Computed values

Crystal, Space group, Case, expt., Theory, Remark, Computed band gap [eV]
ordered SnS1.5Se0.5, Pm, "two-dimensional crystal, 2 layers", -, vdW-DF-cx, -, 0.97
AgCdIn, Fmmm, "(110) surface, 9.3 Å film", -, AM05, -, 0.00
Sb2Se2Te, R3m, "two-dimensional crystal, 2 layers", -, PBE0@PBE, -, 1.03
TiNb, I4_1/amd, "(110) face, 6.8 Å film", -, DFT-PBEsol, -, 0.00
Ge3N4, -, "(0001) film, about 8 Å thick, with P for the outermost N", -, DFT-PBEsol, -, 0.94
BiSc3Se2Te2S2, -, two-dimensional crystal, -, PBE+SOC, -, 0.62
NiCuAl, Cm, "(010) surface, 4.1 Å film", -, AM05, -, 0.00
ordered PdGe0.5Si0.5, Pmn2_1, "(100) face, 6.9 Å film", -, DFT-PBE, -, 0.00
ordered Mg0.8Zn0.2O, C2/m, -, -, SCAN, -, 4.24
K4ZnP2, R-3m, "(11-20) face, 14.2 Å film", -, DFT-r2SCAN, -, 0.81
Cu3Ga, P6_3/mmc, "(0001) face, 6.4 Å film", -, PW91, -, 0.00
ordered WSe1.75S0.25, R3m, "two-dimensional crystal, 2 layers", -, HSE06@PBE, -, 1.82
BN, P-6m2, "two-dimensional crystal, 3 layers", "BN (P-6m2): optical gap 6.15 eV (nanostructure, 1 layer, 4 K, deep-UV reflectance contrast)", r2SCAN+rVV10, -, 4.97
CaZnBiF, P4/nmm, "(100) face, 8.4 Å film", -, DFT (LDA), doubtful: the gap is so narrow that the bands may be crossed or inverted, 0.04
ordered Sn0.5Ge0.5S0.5Te0.5, R3m, -, -, DFT (LDA), -, 0.18
Sb4S5Se, Cm, -, -, HSE06@PBE, -, 0.35
BaMn2P2, I4/mmm, -, -, vdW-DF-C09, -, 0.00
ZrSnS4, P2/m, "two-dimensional crystal, 4 layers", -, HSE03, -, 0.59
ordered Ga0.5In0.5LuO3, R3, -, -, PBE0, -, 5.33
Ta, -, "(001)-oriented film, about 13 Å thick, with In for the outermost Ta", -, DFT-PBE, -, 0.00
Na5LiC6, Imm2, "(010) face, 18.2 Å film", -, HSE06@PBE, -, 4.54
fergusonite YNbO4, -, "(110) face, 9.6 Å film", bulk YNbO4 (C2/c): band gap 4.1 eV, HSE06@PBE, -, 5.42
FeCoNi2, Pmm2, "(110) face, 8.1 Å film", -, DFT-PBE, -, 0.00
MgGeO3, C2/m, "(100) face, 12.4 Å film", "bulk MgGeO3 (Pbca): optical gap 5.68 eV (polycrystal, 295 K, diffuse reflectance)", DFT-HSE06, -, 4.75
BiSb3S2Te4, -, two-dimensional crystal, -, HSE06@PBE, -, 1.14
ordered Mg0.75Zn0.25O, R-3m, -, -, DFT-r2SCAN, -, 4.12
ordered Ta0.5Nb0.5Al3, C2/m, -, -, DFT-r2SCAN, -, 0.00
Sb2Te3, R-3m, "two-dimensional crystal, 3 layers", "bulk Sb2Te3 (rhombohedral, R-3m): band gap 0.3 eV", DFT-PBE, -, 0.27
V, Im-3m, "(110) surface, 8.5 Å film", "bulk V (Im-3m): band gap 0 eV (a metal, no gap)", WC, -, 0.00
CuNiSn8, C222, -, -, DFT-r2SCAN, -, 0.00
zinc-blende AlSb, -, -, "band gap 1.6 eV (sphalerite, 298 K)", DFT-HSE06, -, 1.87
geikielite (MgTiO3), R-3, "(0001) surface, 9.2 Å film", "bulk MgTiO3 (geikielite, R-3): band gap 3.7 eV", DFT (LDA), -, 3.58